First-principles data

compound  symmetry  case  method  remark  magnetization M [μB per atom]  observed
TiCrTe2  P-3m1  -  DFT (PBEsol)  -  0.97  -
KMnSe2  R3m  -  DFT (PBE)  not the ground state  1.00  -
LiCrCO4  Pnma  -  PBE+U  -  0.43  -
L21 Ni2MnIn  -  -  DFT (PBEsol)  -  1.04  saturation moment per atom 1.1 μB (powder, ground-state spontaneous magnetisation)
LaMnGe2O7  Cmme  -  DFT (r2SCAN)  -  0.00  -
V2Te3  R-3  (0001) plane strained biaxially by +2%  DFT (r2SCAN)  -  0.82  -
Gd2Au2GaBi  P-6m2  -  DFT (r2SCAN)  -  2.50  -
PdCo  R-3m  -  DFT (PBEsol)  -  1.09  PdCo (alloy, Fm-3m): saturation moment per atom 1.165 μB (magnetic induction)
CrGa3Al2  R-3c  -  DFT (PBE)  -  0.00  -
Ti4CrBi2  I4/mcm  -  DFT (PBE)  -  0.00  -
cubic perovskite potassium manganese fluoride  -  (001) plane strained biaxially by +1%  DFT (PBEsol)  -  0.00  -
CdMnTe2  P3m1  at 1.5 GPa  hybrid DFT (HSE06)  -  1.25  -